{"compound": "RbO3Cl", "space_group": "R3m", "observed": "volume 17.51 Å³/atom (diffraction)", "method": "DFT (PBE)", "V/N [Å³ per atom]": 20}